| formula | symmetry | system | theory | remark | result | experimental value |
|---|---|---|---|---|---|---|
| CrOCl | - | nanosheet | PBE+U | - | magnetic moment 1.0 μB/atom | - |
| InGa3Al4O12 | R3 | - | MACE-MPA-0 (machine-learned potential) | - | bulk modulus B 205 GPa | - |
| WMoS4 | P-6m2 | neutral missing W atom, 24-atom supercell at +3% (0001) epitaxial strain | HSE03 | - | cell spin magnetic moment 0.000 μB; maximum atom-resolved spin moment 0.000 μB | - |
| CoAgIr | Imm2 | - | PET-OMat-S (machine-learned potential) | - | mean atomic volume 15 Å^3/atom | - |
| InGa3Se2S2 | P3m1 | Cd substituting for Ga (next to 1 Ga and 3 S), 1 in 12 | PBE+D3(BJ) | - | cell parameter a 3.791 Å; length of lattice vector c 15.70 Å; mean dopant-site bond length (CN = 4) 2.532 Å; relative change in volume per atom 0.645 % | - |
| Li2BiNbO6(11-20) surface | R-3 | film thickness 7.9 Å | HSE06@PBE | - | CBM depth below vacuum 5.9 eV | - |
| HfGeO4 | Cmmm | (100) surface, 12.9 Å film | MACE-MPA-0+D3(BJ) (machine-learned potential) | - | surface energy per unit area 1.0 J m-2 | - |
| Hf5ZrN6 | P2/m | C on the N site (site 1 of 4), 16.7% C doping | DFT (PBE) | - | electronic density of states near the Fermi level (within about 0.4 eV) 0.276 states/eV per atom | - |
| FeSi-type RuGe(001) surface | - | film thickness 9.7 Å | DFT (PBEsol) | - | surface energy per unit area 1.9 J m-2 | - |
| RbTlO(100) surface | P4/nmm | film thickness 5.1 Å | HSE06@PBE | - | calculated minimum direct band gap 2.403 eV | - |
| AuIn2Sn2 | Fmm2 | - | PET-OMAD-S (machine-learned potential) | - | mean atomic volume 24 Å^3/atom | - |
| CdHgTe2 | P-4m2 | Ga on the Cd site, sublattice concentration 1/8 | DFT (r2SCAN) | doubtful | substitutional energy 1.0 eV | - |
| Au3Ag | C2/m | (010) surface, 7.2 Å film | EAM (force field) | - | surface energy per unit area 1.1 J m-2 | - |
| CoCuSi2 | Pmn2_1 | - | DFT (PBE) | doubtful: it includes the strain energy of another functional's geometry | formation energy from the elements -0.2 eV/atom | - |
| monoclinic YNbO4(010) surface | - | film thickness 5.5 Å | DFT (PBE) | - | CBM depth below vacuum 2.8 eV | - |
| Nb2WCN2(11-20) surface | P3m1 | film thickness 4.4 Å | DFT (PBE) | - | electronic density of states near the Fermi level (within about 0.2 eV) 0.754 states/eV per atom | - |
| CsCo2As2 | I4/mmm | - | optB88-vdW | - | electronic density of states near the Fermi level (within about 0.4 eV) 0.581 states/eV per atom | - |
| CoNbO4(100) surface | C2/m | film thickness 17.3 Å | PBEsol+U | doubtful: the cells may differ in a second way, such as a distortion that only some of them made, so their differences needn't come from the stated change | CBM depth below vacuum 7.5 eV | - |
| HfN | I4/mmm | neutral missing N atom, 32-atom supercell at +0.75% (001) epitaxial strain | DFT (r2SCAN) | - | electronic density of states near the Fermi level (within about 0.4 eV) 0.299 states/eV per atom | - |
| Ni | Fm-3m | (110) surface, 8.6 Å film | DFT (PBEsol) | - | calculated VBM–CBM gap 0.0 eV | bulk Ni (Fm-3m): band gap = 0 eV (a metal, no gap) |
| TiPdGe | P-62m | - | DFT (PBE) | - | mean atomic volume 16 Å^3/atom | volume = 15.52 Å³/atom (293 K, diffraction) |
| SnSi5 | P21/m | - | DFT (r2SCAN) | - | directionally averaged hole effective mass (harmonic mean) 0.242 m0; highest Γ-point phonon frequency of the simulation cell 504.9 cm-1 | - |
| rock salt ScN(001) surface | - | film thickness 8.9 Å | DFT (PBEsol) | - | surface energy per unit area 1.3 J m-2 | - |
| AlInGaPSb2 | P21 | neutral P vacancy, 24-atom cell, from the pure elements | DFT-LDA | doubtful: it includes the strain energy of another functional's geometry | defect formation energy 2.7 eV | - |
| CGe4Si7 | Cm | Ga on the Ge site (next to 2 Ge and 2 Si), 8.33% Ga doping | DFT (PBEsol) | - | electronic density of states near the Fermi level (within about 0.4 eV) 0.132 states/eV per atom | - |
| ScInN2(110) surface | P4/mmm | film thickness 6.8 Å | DFT (PBE) | doubtful: it includes the strain energy of another functional's geometry | surface energy per unit area 0.9 J m-2 | - |
| Fe4Co | C2/c | (001) surface, 8.8 Å film | DFT (PBEsol) | doubtful | mean distance to the closest neighbouring atom 2.300 Å; extent of the slab's atomic coordinates along the surface normal 8.019 Å; minimum nearest-neighbour distance 2.230 Å | - |
| HfZrCl8 | P2 | - | PBE+D3(BJ) | - | theoretical density 3.352 g/cc; mean distance to the closest neighbouring atom 2.386 Å; cell parameter a 6.192 Å; unit-cell edge length b 7.395 Å; length of lattice vector c 6.315 Å; β (conventional cell) 108.6 ° | - |
| TiPtSi2 | - | slab cut parallel to the (010) plane, thickness t ≈ 13 Å (ordered-cell indices), Ir substitution at the outermost Pt sites | DFT-LDA | - | calculated VBM–CBM gap 0.0 eV | - |
| NiCu4(100) surface | C2/m | film thickness 10.7 Å | EAM (force field) | - | surface energy per unit area 2.3 J m-2 | - |
| NaTl-type LiZn(111) surface | - | film thickness 7.0 Å | DFT (PBE) | - | electron work function 2.7 eV | - |
| RhCo2 | - | (001) film, about 12 Å thick ({110} on the underlying cubic axes), with Pt for the outermost Co | WC | - | electronic density of states near the Fermi level (within about 0.2 eV) 1.474 states/eV per atom; degree of spin polarisation around EF -11.94 %; maximum atom-resolved spin moment 1.767 μB | - |